First-principles data

scandium indium aluminum nitride ScIn<sub>3</sub>AlN<sub>5</sub> [#160], uniaxial strain ε = +2% along [1-100] | DFT-PBEsol | E(ε) − E(0): 2.739 meV/atom | σ (uniaxial, tension positive): 3.126 GPa
Ti<sub>3</sub>Pt<sub>4</sub> intermetallic [#139], uniaxial strain ε = +1.6% along [100] | DFT-PBEsol (remark: without LO-TO splitting) | maximum zone-center phonon frequency (no LO-TO splitting): 268 cm^-1
calcium telluride (CaTe) [#194], under 1.5 GPa pressure, NiAs-type starting geometry | DFT-HSE06 | computed VBM–CBM gap: 2.34 eV [expt.: CaTe (Fm-3m) at ambient pressure: optical gap 4.1 eV]
PbHgSTe [Pmm2], on the lattice of CdHgSTe | DFT-PBEsol | lowest zone-centre optic mode frequency (negative when imaginary): -70.77 cm^-1
TiPd<sub>5</sub> intermetallic [#65] | MACE-MPA-0 (machine-learned potential) | mean atomic volume: 15.3 Å³/atom
CrB-type zirconium monosilicide | r2SCAN-L | density of states N(E) averaged over approximately E<sub>F</sub> ± 0.2 eV: 0.283 states/eV per atom | mean Fermi velocity ⟨v<sub>F</sub>⟩: 4.845 10⁵ m/s
Zn<sub>4</sub>HgSSe<sub>4</sub> [#160] | PET-OMAD-S (machine-learned potential) | lowest zone-centre optic mode frequency (negative when imaginary): 23.85 cm^-1
Sn<sub>2</sub>Cs<sub>2</sub>PSb [#156] | MACE-MPA-0 (machine-learned potential) | lowest zone-centre optic mode frequency (negative when imaginary): 22.38 cm^-1